Computed values

Within DFT-PBEsol, the silver mercury indium sulfide AgHg₂InS₄ in No. 31 is found to have a lowest Γ-point phonon frequency excluding acoustic modes (imaginary reported as negative) of 23.30 1/cm.

Within DFT-PBEsol, the barium gold tin arsenide Ba₂Au₃Sn₄As in No. 115 is found to have a lowest Γ-point phonon frequency excluding acoustic modes (imaginary reported as negative) of 36.07 1/cm.

Nb3CoNi2Si3 in P3m1 was studied in MACE-MPA-0 (machine-learned potential), where its lowest Γ-point phonon frequency excluding acoustic modes (imaginary reported as negative) equals 78.98 1/cm.

NbCu in P4/nmm was studied in DFT-PBEsol, where its lowest Γ-point phonon frequency excluding acoustic modes (imaginary reported as negative) equals 114.0 1/cm.

Within PET-OMat-S (machine-learned potential), the Ag-Ni-Sn compound Ag₅NiSn₂ in No. 160 is found to have a lowest Γ-point phonon frequency excluding acoustic modes (imaginary reported as negative) of 29.72 1/cm.

the Mn-Fe-Al compound MnFe₃Al₄ in No. 123 was studied in MACE-MPA-0 (machine-learned potential), where its lowest Γ-point phonon frequency excluding acoustic modes (imaginary reported as negative) equals 126.3 1/cm.

Within PET-MAD-S 1.6 (machine-learned potential), the magnesium zinc tungsten sulfide MgZn₃W₄S₁₆ in No. 5 is found to have a lowest Γ-point phonon frequency excluding acoustic modes (imaginary reported as negative) of 21.79 1/cm.

Within HSE06+D3, tetragonal CHN (at 0.5 GPa) is found to have a lowest Γ-point phonon frequency excluding acoustic modes (imaginary reported as negative) of 224.8 1/cm.

the Ni-Ag compound Ni₇Ag₄ in No. 12 was studied in EAM (force field), where its lowest Γ-point phonon frequency excluding acoustic modes (imaginary reported as negative) equals 53.42 1/cm.

Within DFT-PBEsol, ordered Al₀.₅Ga₀.₅N in No. 156 (+1.2% uniaxial strain along [0001]) is found to have a lowest Γ-point phonon frequency excluding acoustic modes (imaginary reported as negative) of 180.5 1/cm, an ε_∞ (isotropic average) of 5.161, a static refractive index n(0) averaged over directions of 2.272 and a birefringence (n_e − n_o) of 0.049. In experiments on Al0.5Ga0.5N (alloy, P63mc), the electronic permittivity is 4.4 (film, in the basal plane, infrared ellipsometry).

HfPdNiAl in P-6m2 was studied in PET-OMat-S (machine-learned potential), where its lowest Γ-point phonon frequency excluding acoustic modes (imaginary reported as negative) equals 91.92 1/cm.

Within PET-OMat-S (machine-learned potential), the Ni-Cu-Ag-Ga compound Ni₆CuAgGa₄ in No. 139 (remark: doubtful: it relaxed to a cell whose proportions differ from the given one's by over 8%) is found to have a lowest Γ-point phonon frequency excluding acoustic modes (imaginary reported as negative) of 60.11 1/cm.